When ReTaW$_2$ (Pnma, no. 62) is calculated with PBE, the V/N is 16.3 Å³/atom. We ran PBE on ordered Mg$_{0.5}$Zn$_{0.5}$Ag (Fm$\bar{3}$m, no. 225) and found that its mass density is 7.39 g/cm³, its formation energy ΔE$_{cp}$ relative to the most competing phases is -11 meV/atom, its E$_{coh}$ per atom is 2.08 eV atom⁻¹ and its D(E$_F$) is 0.27 per eV per atom. We ran r²SCAN on NiNp (Fd$\bar{3}$m, no. 227) (spin-restricted) and found that its V/N is 14.1 Å³/atom. We ran PBE0 on Cs2LiScCl6 (Fm-3m) and found that its V/N is 27.5 Å³/atom. In the lab, Cs2LiScCl6 (R-3m) shows a volume of 27.66 Å³/atom (diffraction). When O$_3$Os (Pm$\bar{3}$m, no. 221) is calculated with r²SCAN, the modulus of rigidity (G) is 129 GPa and the modulus of elasticity in tension is 332 GPa. When LaOs$_3$Si$_2$ (P6/mmm, no. 191) is calculated with r²SCAN, the V/N is 16.9 Å³/atom. We ran r²SCAN on K2LaTa2O7 (I4/mmm) and found that its total magnetic moment per atom is 0.00 μB per atom. When F$_4$MnRb (P4/mmm, no. 123) is calculated with r2SCAN+U, the maximum local moment m$_{max}$ is 3.26 Bohr magnetons, the J$_s$ is 0.00 T and the energetic preference for ferromagnetism over the lowest-lying alternative ordering is -7 meV per magnetic atom. When F4MnRb (P21/c) is measured, the ordered moment is 2.97 μB (for Mn, 1.5 K, neutron powder diffraction).